r²SCAN gives the (001) surface of ScMg2 (space group Cmcm) an electron work function of 3.81 eV. an estimate of Ce³⁺'s light (PBEsol ΔSCF and a learned potential's force constants) predicts that cubic Sc3YO6 (space group Ia-3, cubic) has an estimated ΔE_Stokes(Ce³⁺) of 0.33 eV and an estimated spectral width of each of the two luminescence bands of trivalent cerium at 300 K of 256 meV. r²SCAN gives NbW5 (space group Cmmm) an E_f of -0.05 eV atom⁻¹. r²SCAN+rVV10 gives the (20-1) facet of monoclinic GaSb15Br48 (space group Cm, monoclinic) a surface energy γ of 0.14 J/m². r²SCAN gives the (041) facet of orthorhombic Ru5Si3 (space group Pbam, orthorhombic) a surface energy γ of 2.18 J/m². GW (G₀W₀@HSE06) gives rhombohedral PbSb2Te4 (space group R-3m, rhombohedral) (start: HSE06) a theoretical band gap of 0.48 eV. r²SCAN predicts that cubic Au16WY15 (space group Fm-3m, cubic) has a total magnetic moment per atom of 0.08 μ_B/atom. r²SCAN+U predicts that the (100) facet of triclinic VNiBiO5 (space group P-1, triclinic) has a surface energy γ of 0.51 J/m². r²SCAN+rVV10 predicts that the (10-17) facet of rhombohedral indium monosulfide (space group R3m, rhombohedral) (remark: may be polar) has a surface energy γ of 0.64 J/m². r²SCAN gives orthorhombic Ca5SiO12P2 (space group P2_12_12_1, orthorhombic) a volume per atom of 13.1 Å3/atom. r²SCAN+rVV10 predicts that the (111) facet of tetragonal SnZr2 (space group I4/mcm, tetragonal) has a surface energy γ of 1.82 J/m². r²SCAN+rVV10 predicts that the (001) facet of orthorhombic barium metavanadate (space group C222, orthorhombic) has a valence band maximum below the vacuum level of 5.52 eV. r²SCAN gives trigonal MoSc15C8 (space group P3m1, trigonal) a bulk modulus B0 of 86 GPa. r²SCAN gives SrCu3Si2 (space group C2/m) an E_f of -0.28 eV atom⁻¹. PET-MAD, by classical dynamics predicts that trigonal Ir3Si2 (space group P-3m1, trigonal) (temperature: 1600) has an average coefficient of linear thermal expansion between 300 K and 1600 K from MD simulations using a universal machine-learning potential of 9.3 ppm/°C. HSE06+D3 predicts that rhombohedral ordered Mg0.5Hg0.5Te (space group R3m, rhombohedral) has a volume per atom of 32.7 Å3/atom. r²SCAN+rVV10 gives Sm16IrZn7Sb32 (space group I-42m) a volume per atom of 26.5 Å3/atom. derived from HSE06, and from the study of self-trapping (r²SCAN+rVV10, with the carrier's self-interaction removed), with any spin-orbit correction predicts that monoclinic C6O3N6 (space group P2_1, monoclinic) has a theoretical bandgap with any SOC correction, minus the depth of the hole polaron level of 3.36 eV. r²SCAN gives tetragonal bismuth copper oxytelluride (space group P4/nmm, tetragonal) an E_f of -0.60 eV atom⁻¹. r²SCAN+rVV10 gives trigonal Al2Mg2Te2S3 (space group P-3m1, trigonal) a volume per atom of 24.0 Å3/atom. r²SCAN predicts that tetragonal Pd2CaSr4Sb (space group I4/mcm, tetragonal) (NM calculation) has a volume per atom of 32.4 Å3/atom. r²SCAN gives the (114) facet of tetragonal SnPt7Si2 (space group I4/mmm, tetragonal) an electron work function of 5.16 eV. r²SCAN predicts that orthorhombic Sn2Au5Ba (space group Immm, orthorhombic) has a volume per atom of 23.5 Å3/atom. r²SCAN predicts that triclinic ReZr7Hf8O32 (space group P1, triclinic) has a density of 8.46 g/cm3, a decomposition energy (negative if stable) of 50 meV per atom and a cohesive energy of 7.53 eV atom⁻¹. r²SCAN gives tetragonal Ag2Mg9Ba (space group I4_1/amd, tetragonal) a bulk modulus B0 of 39 GPa. r²SCANh gives BIBO (bismuth triborate) a theoretical Eg^dir of 5.80 eV, a density of 4.95 g/cm3 and a decomposition energy (negative if stable) of 13 meV per atom. When it is measured, the density is 4.896 g/cm³. r²SCAN predicts that the (011) facet of orthorhombic SnCu2Tl2S4 (space group Ibam, orthorhombic) has a surface energy γ of 0.22 J/m². r²SCAN predicts that monoclinic Zr16Lu15LaO56 (space group C2, monoclinic) has an E_f of -3.68 eV atom⁻¹. r²SCAN predicts that Ti4TcMn (space group Pmmn) has a maximum local magnetic moment of 3.38 μB, a magnetic polarization J of 0.00 T, a magnitude of the spin polarization at the Fermi level of 0.00 % and a min(E_non-FM) − EFM of -4 meV per magnetic atom. r²SCAN+rVV10 gives triclinic pentafluorophenylsilver (space group P-1, triclinic) a density of 2.84 g/cm3, a decomposition energy (negative if stable) of 403 meV per atom and a cohesive energy of 5.15 eV atom⁻¹. r²SCAN gives AuGa26As27 (space group F-43m) a bulk modulus B0 of 72 GPa. HSE06 predicts that InGeSe3 (space group R-3) has a theoretical band gap of 1.41 eV.